At the DFT-PBE level, Pr<sub>2</sub>Fe<sub>3</sub>B<sub>4</sub>C<sub>2</sub> (C2/c) shows a cell length a of 6.241 Å, a lattice parameter b of 10.15 Å, a unit-cell parameter c of 7.566 Å and a ∠(a, c) of the conventional cell of 90.20 °.

According to DFT-PBEsol, a sheet of Ge2SSe (+1% uniaxial strain in its plane, at right angles to a shortest lattice vector) has a cell length a of 3.827 Å, a nearest-neighbor distance averaged over all atoms of 2.441 Å, a height difference Δz between the highest and lowest atoms of 2.484 Å, a shortest S nearest-neighbour distance of 2.367 Å, a distance from S to its farthest first-shell neighbor of 2.522 Å and an in-plane transverse strain of -0.406 %.

According to DFT-PBE, In<sub>5</sub>P<sub>4</sub>As (R3m) (-1.5% isotropic strain within the (0001) plane) has a cell length a of 4.182 Å, a unit-cell parameter c of 52.44 Å, a D<sub>calc</sub> of 4.848 g/cm^3, a nearest-neighbor distance averaged over all atoms of 2.574 Å, a shortest In nearest-neighbour distance of 2.568 Å and a distance from In to its farthest first-shell neighbor of 2.665 Å.

According to DFT-PBEsol, SnS<sub>2</sub> (I4/m) (+1.5% uniaxial strain parallel to [001]) has a cell length a of 13.01 Å, a unit-cell parameter c of 3.772 Å, a D<sub>calc</sub> of 3.803 g/cm^3, a nearest-neighbor distance averaged over all atoms of 2.543 Å, a shortest S nearest-neighbour distance of 2.527 Å and a distance from S to its farthest first-shell neighbor of 2.597 Å. As measured, unstrained SnS2 (berndtite, P-3m1) has a density of 4.5 g/cm³ (synthetic).

According to r2SCAN+D3(BJ), WZrS<sub>3</sub>Se (P3m1) (-2.4% isotropic strain within the (0001) plane) has a cell length a of 3.311 Å, a unit-cell parameter c of 12.55 Å, a D<sub>calc</sub> of 6.272 g/cm^3, a nearest-neighbor distance averaged over all atoms of 2.489 Å, a shortest Se nearest-neighbour distance of 2.541 Å and a distance from Se to its farthest first-shell neighbor of 2.541 Å.

According to DFT-PBE, Mg2ZrTiS6 (R3) (-3% uniaxial strain along [11-20]) has a cell length a of 6.363 Å, a unit-cell parameter c of 17.61 Å, a D<sub>calc</sub> of 3.133 g/cm^3, a nearest-neighbor distance averaged over all atoms of 2.461 Å, a shortest Ti nearest-neighbour distance of 2.377 Å and a distance from Ti to its farthest first-shell neighbor of 2.517 Å.

At the DFT-PBE level, tetragonal Mo<sub>5</sub>Si<sub>3</sub> (I4/mcm) shows a cell length a of 9.688 Å, a unit-cell parameter c of 4.915 Å, a D<sub>calc</sub> of 8.122 g/cm^3, a nearest-neighbor distance averaged over all atoms of 2.519 Å, a shortest Mo nearest-neighbour distance of 2.457 Å and a distance from Mo to its farthest first-shell neighbor of 3.249 Å. In the lab, Mo5Si3 (I4/mcm) shows a = 9.643, c = 4.91 Å (D8m) and a density of 8.24 g/cm³ (tetragonal).

According to PBE+U, Cd<sub>2</sub>V<sub>2</sub>O<sub>7</sub> (C2/m) has a cell length a of 7.148 Å, a lattice parameter b of 9.235 Å, a unit-cell parameter c of 5.101 Å and a ∠(a, c) of the conventional cell of 103.5 °. As measured, it has a = 7.079, c = 4.976 Å (powder X-ray diffraction, on the paper's own axes).

At the DFT-PBEsol level, InTe (I4/mcm) (+3% isotropic strain within the (001) plane) shows a cell length a of 8.582 Å, a unit-cell parameter c of 6.943 Å, a D<sub>calc</sub> of 6.297 g/cm^3, a nearest-neighbor distance averaged over all atoms of 2.990 Å, a shortest Te nearest-neighbour distance of 2.829 Å and a distance from Te to its farthest first-shell neighbor of 2.829 Å. Experimentally, unstrained InTe (I4/mcm) has a density of 6.29 g/cm³ (298 K). Experimentally, unstrained InTe (TlSe type, I4/mcm) has a = 8.44, c = 7.13 Å.

At the DFT (LDA) level, InScZnO<sub>4</sub> (R3m) shows a cell length a of 3.371 Å, a unit-cell parameter c of 26.10 Å, a D<sub>calc</sub> of 5.608 g/cm^3, a nearest-neighbor distance averaged over all atoms of 2.009 Å, a shortest Zn nearest-neighbour distance of 1.947 Å and a distance from Zn to its farthest first-shell neighbor of 2.013 Å.

At the DFT-PBEsol level, LiAg<sub>3</sub>O<sub>2</sub> (Ibam) (+0.75% isotropic strain within the (001) plane) shows a cell length a of 5.965 Å, a lattice parameter b of 9.874 Å, a unit-cell parameter c of 5.609 Å, a D<sub>calc</sub> of 7.289 g/cm^3, a nearest-neighbor distance averaged over all atoms of 2.062 Å and a shortest Ag nearest-neighbour distance of 2.105 Å. Experiment gives LiAg3O2 (Ibam) a = 5.974, b = 9.945, c = 5.694 Å (diffraction, on the paper's own axes). Experiment gives unstrained LiAg3O2 (Ibam) a density of 7.04 g/cm³.

According to DFT-PBEsol, Pd2TeSe (P-6m2) has a cell length a of 4.265 Å, a unit-cell parameter c of 17.77 Å, a D<sub>calc</sub> of 7.463 g/cm^3, a nearest-neighbor distance averaged over all atoms of 2.514 Å, a shortest Te nearest-neighbour distance of 2.463 Å and a distance from Te to its farthest first-shell neighbor of 2.606 Å.

At the DFT-PBEsol level, Zr<sub>5</sub>C<sub>2</sub>N<sub>3</sub> (R-3m) shows a cell length a of 3.258 Å, a unit-cell parameter c of 39.81 Å, a D<sub>calc</sub> of 7.109 g/cm^3, a nearest-neighbor distance averaged over all atoms of 2.291 Å, a shortest C nearest-neighbour distance of 2.291 Å and a distance from C to its farthest first-shell neighbor of 2.302 Å.

According to DFT-r2SCAN, 2H-Ag (-1.5% isotropic strain within the (11-20) plane) has a cell length a of 2.890 Å, a D<sub>calc</sub> of 10.45 g/cm^3 and a (11-20) out-of-plane strain of 1.712 %. Experiment gives unstrained Ag (P63/mmc) a = 2.93, c = 4.79 Å (diffraction). Experiment gives unstrained Ag (phase not stated) a density of 10.5 g/cm³ (293 K, cubic).

According to DFT-r2SCAN, Ta2W3Ge2Si8 (Fmm2) (+2% biaxial strain in the (001) plane) has a cell length a of 4.701 Å, a lattice parameter b of 23.50 Å, a unit-cell parameter c of 7.938 Å, a D<sub>calc</sub> of 9.721 g/cm^3, a nearest-neighbor distance averaged over all atoms of 2.626 Å and a shortest Ta nearest-neighbour distance of 2.657 Å.

According to DFT-PBE, KTe<sub>2</sub>O<sub>6</sub> (Fd-3m) has a cell length a of 10.50 Å, a D<sub>calc</sub> of 4.474 g/cm^3 and a nearest-neighbor distance averaged over all atoms of 2.133 Å.

According to DFT-PBE, Ga<sub>3</sub>PAs<sub>2</sub> (I-4m2) has a cell length a of 4.009 Å, a unit-cell parameter c of 16.99 Å, a D<sub>calc</sub> of 4.743 g/cm^3 and a nearest-neighbor distance averaged over all atoms of 2.444 Å.

At the DFT-PBEsol level, WMoO<sub>6</sub> (P4cc) (-2.4% isotropic strain within the (001) plane) shows a cell length a of 5.075 Å, a unit-cell parameter c of 8.068 Å, a D<sub>calc</sub> of 6.006 g/cm^3, a nearest-neighbor distance averaged over all atoms of 1.804 Å, a shortest W nearest-neighbour distance of 1.744 Å and a distance from W to its farthest first-shell neighbor of 1.887 Å.

According to DFT-PBE, In<sub>2</sub>GaAlO<sub>6</sub> (P-6m2) has a cell length a of 3.329 Å, a unit-cell parameter c of 12.12 Å, a D<sub>calc</sub> of 6.028 g/cm^3, a nearest-neighbor distance averaged over all atoms of 1.985 Å, a shortest Al nearest-neighbour distance of 1.888 Å and a distance from Al to its farthest first-shell neighbor of 1.922 Å.

According to DFT-PBEsol, Cd2ZrTiO6 (P4/mmm) has a cell length a of 3.995 Å, a unit-cell parameter c of 7.890 Å, a D<sub>calc</sub> of 6.064 g/cm^3 and a nearest-neighbor distance averaged over all atoms of 2.098 Å.

At the DFT-PBEsol level, HfVB2 (Pmn21) shows a cell length a of 3.070 Å, a lattice parameter b of 6.078 Å, a unit-cell parameter c of 4.620 Å, a D<sub>calc</sub> of 9.672 g/cm^3, a nearest-neighbor distance averaged over all atoms of 2.070 Å and a shortest V nearest-neighbour distance of 2.241 Å.

At the DFT-PBEsol level, CdZnSe<sub>2</sub> (P-4m2) shows a cell length a of 4.119 Å, a unit-cell parameter c of 5.905 Å, a D<sub>calc</sub> of 5.565 g/cm^3 and a nearest-neighbor distance averaged over all atoms of 2.497 Å.

At the DFT-PBEsol level, AlN (+0.5% uniaxial strain parallel to [1-100]) shows a cell length a of 3.124 Å, a unit-cell parameter c of 4.978 Å, a D<sub>calc</sub> of 3.245 g/cm^3, a nearest-neighbor distance averaged over all atoms of 1.893 Å, a shortest Al nearest-neighbour distance of 1.893 Å and a distance from Al to its farthest first-shell neighbor of 1.904 Å. In experiments on unstrained AlN (hexagonal, P63mc), the density is 3.26 g/cm³ (theoretical). In experiments on unstrained AlN (wurtzite, P63mc), a = 3.112 Å (300 K).

According to DFT-PBE, GeO<sub>2</sub> (Cc) has a cell length a of 5.200 Å, a lattice parameter b of 9.040 Å, a unit-cell parameter c of 8.648 Å, a D<sub>calc</sub> of 3.420 g/cm^3, a nearest-neighbor distance averaged over all atoms of 1.775 Å and a ∠(a, c) of the conventional cell of 91.31 °. Measurements on GeO2 (tetragonal, P42/mnm) find a density of 6.24 g/cm³.

At the DFT-PBEsol level, HfGeSi<sub>2</sub>O<sub>8</sub> (I-4m2) shows a cell length a of 6.360 Å, a unit-cell parameter c of 5.994 Å, a D<sub>calc</sub> of 5.963 g/cm^3, a nearest-neighbor distance averaged over all atoms of 1.699 Å, a shortest O nearest-neighbour distance of 1.621 Å and a distance from O to its farthest first-shell neighbor of 1.651 Å.

At the PBE+U level, K<sub>2</sub>NiGe<sub>2</sub>O<sub>6</sub> (C222<sub>1</sub>) shows a cell length a of 6.460 Å, a lattice parameter b of 10.19 Å and a unit-cell parameter c of 10.84 Å.

At the r2SCAN+D3(BJ) level, monoclinic NbTe2 (C2/m) (-0.8% biaxial strain in the (001) plane) shows a cell length a of 14.54 Å, a lattice parameter b of 3.637 Å, a unit-cell parameter c of 9.410 Å, a D<sub>calc</sub> of 7.419 g/cm^3, a nearest-neighbor distance averaged over all atoms of 2.737 Å and a shortest Te nearest-neighbour distance of 2.667 Å. As measured, NbTe2 (C2/m) has a = 19.436, b = 3.645, c = 9.327 Å (single crystal, 295 K, single-crystal XRD, on the paper's own axes). As measured, unstrained NbTe2 (C2/m) has a density of 7.6 g/cm³.

At the rev-vdW-DF2 level, Ge<sub>2</sub>ScGaS<sub>5</sub> (P3m1) (pressure: 6 GPa) shows a cell length a of 3.621 Å, a unit-cell parameter c of 14.41 Å, a D<sub>calc</sub> of 4.264 g/cm^3, a nearest-neighbor distance averaged over all atoms of 2.502 Å, a shortest Sc nearest-neighbour distance of 2.451 Å and a distance from Sc to its farthest first-shell neighbor of 2.652 Å.

At the DFT-r2SCAN level, SnGe<sub>2</sub>Si<sub>5</sub> (P3m1) (+1.6% isotropic strain within the (0001) plane) shows a cell length a of 4.029 Å, a unit-cell parameter c of 13.04 Å, a D<sub>calc</sub> of 3.662 g/cm^3, a nearest-neighbor distance averaged over all atoms of 2.417 Å, a shortest Ge nearest-neighbour distance of 2.439 Å and a distance from Ge to its farthest first-shell neighbor of 2.550 Å.

At the PBE+D3(BJ) level, BiVS<sub>4</sub> (P-6m2) (+0.8% uniaxial strain parallel to [11-20]) shows a cell length a of 3.409 Å, a unit-cell parameter c of 11.95 Å, a D<sub>calc</sub> of 5.334 g/cm^3, a nearest-neighbor distance averaged over all atoms of 2.567 Å, a shortest S nearest-neighbour distance of 2.418 Å and a distance from S to its farthest first-shell neighbor of 2.718 Å.

According to rev-vdW-DF2, ScGe2SbTe5 (P3m1) (+0.75% biaxial strain in the (0001) plane) has a cell length a of 4.246 Å, a unit-cell parameter c of 16.97 Å, a D<sub>calc</sub> of 5.953 g/cm^3, a nearest-neighbor distance averaged over all atoms of 2.938 Å, a shortest Te nearest-neighbour distance of 2.892 Å and a distance from Te to its farthest first-shell neighbor of 3.268 Å.

According to PBE+D3(BJ), Sb<sub>4</sub>S<sub>3</sub>Te<sub>3</sub> (C2/m) (-1.5% isotropic strain within the (100) plane) has a cell length a of 20.42 Å, a lattice parameter b of 4.011 Å, a unit-cell parameter c of 6.802 Å, a D<sub>calc</sub> of 5.774 g/cm^3, a nearest-neighbor distance averaged over all atoms of 2.757 Å and a shortest Sb nearest-neighbour distance of 2.587 Å.